1. RbPb2Br5 (I4/mcm), neutral Rb vacancy, 32-atom cell: DFT (r2SCAN) mean outward shift of the defect site's first shell of neighbours 0.073 Å, largest shift of a host atom 0.139 Å
2. Nb₂VCN₂ (No. 156): DFT-PBEsol density of states within about 0.4 eV of the Fermi level 0.439 states/eV per atom
3. Cd₂HgTe₃ (No. 156), neutral H at an interstitial site, 36-site supercell: SCAN theoretical gap between filled and empty levels 0.000 eV
4. KAuSe (No. 63): DFT-PBEsol volume 29.2 Å³/atom; vs expt.: volume 29.27 Å³/atom (diffraction)
5. β-BiI, Se substitutional on I (site 2 of 2), 1 in every 12 substituted: r2SCAN+D3(BJ) lattice constant a 14.62 Å, lattice constant b 4.354 Å, lattice constant c 10.68 Å, mean distance from the doped site to its 2 nearest neighbours 2.738 Å, change in volume per atom -2.389 %
6. CaNi₂In₂ (No. 2): r2SCAN+rVV10 density of states within about 0.4 eV of the Fermi level 0.622 states/eV per atom
7. TiV₂MoSi₂ (No. 6): DFT (r2SCAN) density of states within about 0.4 eV of the Fermi level 0.674 states/eV per atom, shear modulus (Hill average) 47.21 GPa, Young's modulus (Hill average) 130.6 GPa, Poisson's ratio (Hill average) 0.383, longitudinal speed of sound in a polycrystal 6.422 km/s, transverse speed of sound in a polycrystal 2.799 km/s
8. MoMnCo₆ (No. 38): DFT-PBEsol (remark: doubtful: the cells may be in different spin or electronic states, so their differences needn't come from the stated change) density of states within about 0.4 eV of the Fermi level 1.208 states/eV per atom
9. BaGa3 (P63/mmc), (10-11) surface, 7.3 Å film: hybrid DFT (HSE06) theoretical band gap 0.00 eV
10. CaHOF (No. 31): DFT (LDA) energy of formation -2.92 eV/atom
11. Y₂I₃ (No. 12), La substitutional on Y (9-fold site), 1 in every 12 substituted: r2SCAN+D3(BJ)-ATM substitution energy -0.05 eV
12. Fe5Ir (P4/mmm), (101) surface, 10.7 Å film: DFT (r2SCAN) work function 4.10 eV
13. CaCu₂Sb₂O₄Se₂ (No. 12): HSE06+D3(BJ) density of states within about 0.4 eV of the Fermi level 0.250 states/eV per atom
14. Mg₃Cd₃S₄Te₂ (No. 8), neutral S monovacancy (site 3 of 4), 36-atom supercell, referenced to the pure elements: MS0 (remark: doubtful: it includes the strain energy of another functional's geometry) defect formation energy 2.94 eV
15. InGeI₃ (No. 63): DFT-PBEsol mean electron mass 0.29 m_e
16. KZnP, (112̄0)-oriented film, film thickness ~8 Å: N12-SX ionization energy 4.12 eV
17. Ru₄CoNi₂ (No. 42): DFT-PBEsol net moment 0.10 μB/atom
18. Ru₃Ir₂Cu₂Al₃ (No. 2), neutral Al monovacancy (8-fold site), 30-site supercell: DFT (r2SCAN) density of states within about 0.4 eV of the Fermi level 0.945 states/eV per atom
19. HfSeHBr (No. 160), isolated sheet, 1L: BEEF-vdW theoretical band gap 2.23 eV
20. (112̄0) Mg₂Pb₂SnS₅ surface (No. 166), film 3.9 angstroms in thickness: DFT (r2SCAN) (remark: doubtful: it includes the strain energy of another functional's geometry) surface energy 0.18 J/m2
21. α-PbO2-type MnF₂, neutral F monovacancy, 24-atom supercell, F-rich conditions: DFT (r2SCAN) defect formation energy 5.89 eV
22. LaAgOSe (P4/nmm), neutral He interstitial, 32-atom cell, from the pure elements: r2SCAN-L (remark: doubtful: it includes the strain energy of another functional's geometry) defect formation energy 0.95 eV
23. (100) orthorhombic CaVO₃ surface (No. 62), film 5.3 angstroms in thickness: hybrid DFT (HSE06) theoretical band gap 0.00 eV
24. YFe₂GeP (No. 107), neutral Fe antisite on the P site, 25-site supercell: DFT (r2SCAN) (remark: doubtful: the cells may be in different spin or electronic states, so their differences needn't come from the stated change) density of states within about 0.4 eV of the Fermi level 0.599 states/eV per atom